DFT results

1. B6 P1 [R$\bar{3}$m, rhombohedral]: vdW-DF-C09 harmonic average of the effective mass of holes over crystal directions 0.740 m_0
2. Al1 Ga2 P3 [I$\bar{4}$m2, tetragonal]: PBEsol harmonic average of the effective mass of holes over crystal directions 0.252 m_0
3. rocksalt SrO [Fm$\bar{3}$m, cubic], +1% biaxial strain in the (111) plane, other dimensions held: GW (G₀W₀@PBE) calculated energy gap 4.9 eV [experimental value: unstrained SrO (Fm-3m): band gap = 5.7 eV]
4. Cu2ScGaO4 [R-3m], 1 + 1 superlattice: LDA (remark: doubtful) harmonic average of the effective mass of holes over crystal directions 2.049 m_0
5. Mo2AsSb [P-6m2]: PBEsol bulk modulus K 178 GPa
6. hcp Ag [P6$_{3}$/mmc, hexagonal], -0.5% biaxial strain in the (0001) plane: EAM (force field) lowest zone-center optical phonon frequency (negative if imaginary) 77.44 cm^-1
7. rocksalt BN: r2SCAN+D3(BJ) energy difference ΔE with respect to the zincblende phase 1865 meV/atom
8. GaAl2BN4 [I-42m]: PET-MAD-S 1.6+D3(BJ) (machine-learned potential) G$_{VRH}$ 151.6 GPa, E$_{VRH}$ 372.2 GPa, C$_{11}$ 355.6 GPa, C$_{12}$ 159.7 GPa, C$_{13}$ 167.3 GPa, C$_{33}$ 350.2 GPa
9. marcasite-type FeSe$_{2}$ [Pnnm, orthorhombic], -1.2% biaxial strain in the (100) plane: WC atomic volume 16 Å³/atom [experimental value: unstrained FeSe2 (Pnnm): volume = 16.58 Å³/atom (diffraction)]
10. GaAl2P2As [P3m1], +3% biaxial strain in the (0001) plane, other dimensions held: PBEsol harmonic average of the effective mass of holes over crystal directions 0.242 m_0, E$_{strain}$ 21.83 meV/atom, average of the two in-plane principal stresses (tension taken as positive) 5.239 GPa
11. body-centered cubic Li, -1.5% biaxial strain in the (001) plane: WC ρλ figure of merit for basal-plane transport 9.355 10⁻¹⁶ Ω m², ρλ along the c-axis 9.435 10⁻¹⁶ Ω m², E$_{strain}$ 0.122 meV/atom, average of the two in-plane principal stresses (tension taken as positive) -0.032 GPa
12. Al1 Ru1 Ti2 [P4/mmm, tetragonal]: MACE-MPA-0 (machine-learned potential) lowest zone-center optical phonon frequency (negative if imaginary) 121.8 cm^-1